First-principles data

- Ti3CN2 (space group Immm, no. 71), (001) slab, film thickness 18.2 Å: DFT-PBE electron work function 2.9 eV
- NbSe2 (space group P63/mmc), sheet, 1 layer: DFT (LDA) electron work function 5.8 eV; vs experiment: NbSe2 (P63/mmc): work function 5.9 eV
- RuNiSi4 (space group P4/mmm), (101) surface, 12.8 Å film: DFT-PBE electron work function 5.0 eV
- L11 CuPt, (10-10) slab, film thickness 4.7 Å: DFT (LDA) electron work function 5.5 eV
- Mn (space group Fm-3m, no. 225), (001) slab, film thickness 3.5 Å: DFT-PBE (remark: doubtful) electron work function 4.5 eV; vs experiment: Mn (I-43m): work function 3.83 eV (average of many determinations)
- B27 TiSi, (001) slab, film thickness 7.4 Å: DFT-PBEsol electron work function 4.1 eV
- WGeSi (space group I4mm), (110) surface, 9.3 Å film: DFT-r2SCAN electron work function 4.4 eV
- marcasite-type RuSb2 (space group Pnnm), (100) surface, 9.0 Å film: DFT-PBE electron work function 4.6 eV